Calculated properties

Within r2SCAN+rVV10, K<sub>3</sub>CeNp<sub>2</sub>Te<sub>6</sub> (space group C2/m, No. 12) is found to have a m* of holes at 3° from the a-axis of 4.6 m_0, a m<sub>h</sub>* (∥ b) of 11 m_0 and a hole effective mass at 3 degrees from the direction perpendicular to the ab plane of 41 m_0.
Within r2SCAN+U, Rb<sub>2</sub>PuCl<sub>5</sub> (space group Pnma, No. 62) is found to have a Pu spin moment magnitude (with SOC) of 4.58 Bohr magnetons and a total spin moment M<sub>spin</sub> with spin–orbit coupling (SOC) of 4.86 μB per formula unit.
Within r²SCAN, Pd<sub>4</sub>Au<sub>5</sub>Bi (space group C2/m, No. 12) is found to have a calculated bandgap of 0.0 eV.
Within r2SCAN+rVV10, Cs<sub>3</sub>LiTh<sub>3</sub>Te<sub>8</sub> (space group R-3m, No. 166) is found to have an average Bader volume of Cs of 41.1 Å3, an average Bader volume of Li of 4.7 Å3, an average Bader volume of Th of 24.1 Å3 and an average Bader volume of Te of 52.0 Å3.
Within r²SCAN, Y2Pd2Pt4B (space group I4/mmm) is found to have an imaginary part of the dielectric constant due to interband transitions at 0.5 eV of 55, an imaginary part of the dielectric constant due to interband transitions at 0.75 eV of 35, an imaginary part of the dielectric constant due to interband transitions at 1 eV of 27, an imaginary part of the dielectric constant due to interband transitions at 1.25 eV of 24, an imaginary part of the dielectric constant due to interband transitions at 1.5 eV of 22 and an imaginary part of the dielectric constant due to interband transitions at 2 eV of 24.
Within r²SCAN, Mg<sub>2</sub>RhGa<sub>8</sub> (space group P4/mmm, No. 123) is found to have a bare plasma frequency ω<sub>pl</sub> of 6.79 eV, a square root of the mean-square Fermi velocity of 9.54 ×10⁵ m/s, a ρ<sub>0</sub> × λ of 10.7 ×10⁻¹⁶ Ω m², a plasma frequency along the direction where it is lowest of 5.85 eV, a ħω_p (max) of 7.22 eV and a product of resistivity and electron mean free path along the most favourable axis of 9.80 ×10⁻¹⁶ Ω m².
Pu2H2TeSe (space group P-3m1) was studied in r²SCAN, where its Pu spin moment magnitude (with SOC) equals 4.17 Bohr magnetons and its total spin moment M<sub>spin</sub> with spin–orbit coupling (SOC) equals 9.68 μB per formula unit.
Within r²SCAN, FeCo<sub>2</sub> (space group P2/m, No. 10) is found to have a ΔH<sub>f</sub> of -0.1 eV atom⁻¹.
Within HSE, Ti<sub>2</sub>CuSb<sub>3</sub> (space group P-4m2, No. 115) is found to have a calculated bandgap of 0.0 eV.
Within r²SCAN, cotunnite-type CaH2 (space group Pnma) is found to have an electric field gradient V<sub>zz</sub> at Ca of 1.17 ×10²¹ V/m², a (V<sub>xx</sub> − V<sub>yy</sub>)/V<sub>zz</sub> at the Ca site of 0.93, a magnitude of C<sub>Q</sub>(Ca) of 1.16 MHz and a frequency of the uppermost Ca NQR line of 0.225 MHz. In experiments on CaH2 (Pnma), the field gradient asymmetry is 0.7 (for Ca, give or take 0.2, by solid-state nuclear magnetic resonance, on a powder) and the quadrupole coupling is 1.2 MHz (for Ca, give or take 0.1, for ⁴³Ca, by solid-state nuclear magnetic resonance, on a powder).
Ag<sub>3</sub>InF<sub>6</sub> (space group R-3c, No. 167) was studied in r²SCAN, where its band gap pressure coefficient equals -34.9 meV/GPa, its calculated band-gap deformation potential dE_g/d ln V equals 1.46 eV, its calculated V(∂E<sub>g</sub>^dir/∂V) equals 1.46 eV and its bulk modulus under hydrostatic loading equals 41.9 GPa.
YCr<sub>6</sub>Si<sub>6</sub> (space group Amm2, No. 38) was studied in r²SCAN, where its stiffness coefficient c<sub>44</sub> equals 89.2 GPa, its stiffness coefficient c<sub>55</sub> equals 122 GPa and its stiffness coefficient c<sub>66</sub> equals 121 GPa.
Mg<sub>3</sub>Rh<sub>3</sub>Ga (space group Cmmm, No. 65) was studied in r²SCAN, where its optical dielectric constant (real part, 633 nm) equals -2.7 and its imaginary permittivity ε″ at 633 nm equals 17.
Within r²SCAN, Sr3Cu4Ga4 (space group I-43m) is found to have a λ at the reflectance dip of 660 nm and a reflectance at the dip of 56 %.
LaTi<sub>4</sub>N<sub>6</sub> (space group Cmcm, No. 63) was studied in r²SCAN, where its worst-axis ρ<sub>0λ</sub> equals 76.7 ×10⁻¹⁶ Ω m².
Within r²SCAN, SrCu<sub>8</sub>P<sub>4</sub> (space group I4/m, No. 87) is found to have a mean ε2 over 800–2500 nm (interband only, no Drude term) of 12.
CaCoP (space group C2/m, No. 12) was studied in r²SCAN, where its spectral reflectance R(λ) at 450 nm equals 38 %, its spectral reflectance R(λ) at 550 nm equals 44 %, its spectral reflectance R(λ) at 633 nm equals 46 % and its spectral reflectance R(λ) at 650 nm equals 46 %.
La<sub>2</sub>MgMnSe<sub>5</sub> (space group Cmc2<sub>1</sub>, No. 36) was studied in r²SCAN, where its maximum sphere-projected spin moment equals 4.14 Bohr magnetons and its E(best non-AM order) − E(best AM order) equals -40 meV per magnetic atom.
Within r²SCAN, KBa<sub>4</sub>Sb<sub>3</sub>O<sub>12</sub> (space group Im-3m, No. 229) is found to have an electron occupation of the 3p subshell per potassium atom of 5.9, a band center ε_3p − E<sub>VBM</sub> of occupied K states of -10.29 eV, an electron occupation of the 5p subshell per barium atom of 5.9, a band center ε_5p − E<sub>VBM</sub> of occupied Ba states of -10.57 eV, an electron occupation of the 5s subshell per antimony atom of 0.7 and a band center ε_5s − E<sub>VBM</sub> of occupied Sb states of -7.34 eV.
U<sub>3</sub>Np<sub>2</sub>P<sub>2</sub> (space group C2/m, No. 12) was studied in r²SCAN, where its U 6d PDOS at E<sub>F</sub> (states/eV/U atom) equals 0.24, its U 5f PDOS at E<sub>F</sub> (states/eV/U atom) equals 0.84, its Np 6d PDOS at E<sub>F</sub> (states/eV/Np atom) equals 0.10, its Np 5f PDOS at E<sub>F</sub> (states/eV/Np atom) equals 0.98 and its P 3p PDOS at E<sub>F</sub> (states/eV/P atom) equals 0.055.
Within r²SCAN, CaCuGe3 (space group I4mm) is found to have a Ca 3d PDOS at E<sub>F</sub> (states/eV/Ca atom) of 0.12, a Cu 3d PDOS at E<sub>F</sub> (states/eV/Cu atom) of 0.069, a Ge 4s PDOS at E<sub>F</sub> (states/eV/Ge atom) of 0.045 and a Ge 4p PDOS at E<sub>F</sub> (states/eV/Ge atom) of 0.23.
Within r²SCAN, VCrAl (space group P3m1, No. 156) is found to have an imaginary part of the dielectric constant due to interband transitions at 0.5 eV of 57, an imaginary part of the dielectric constant due to interband transitions at 0.75 eV of 51, an imaginary part of the dielectric constant due to interband transitions at 1 eV of 37, an imaginary part of the dielectric constant due to interband transitions at 1.25 eV of 17, an imaginary part of the dielectric constant due to interband transitions at 1.5 eV of 17 and an imaginary part of the dielectric constant due to interband transitions at 2 eV of 21.
CaMg<sub>4</sub>Pd<sub>5</sub> (space group P4/mmm, No. 123) was studied in r²SCAN (remark: metallic, and in good metals electrons carry most of the heat), where its bulk/shear modulus ratio equals 4.16, its longitudinal elastic wave velocity (v<sub>l</sub>) equals 4.27 km/s, its v<sub>t</sub> equals 1.82 km/s, its mean sound velocity v<sub>m</sub> equals 2.06 km/s, its Debye temp. equals 240 K and its minimum lattice thermal conductivity κ<sub>min</sub> equals 0.67 W/(m K).
Within r²SCAN, Ba<sub>2</sub>NbN<sub>3</sub> (space group C2/c, No. 15) is found to have an average Bader volume of Ba of 26.1 Å3, an average Bader volume of Nb of 12.1 Å3 and an average Bader volume of N of 18.9 Å3.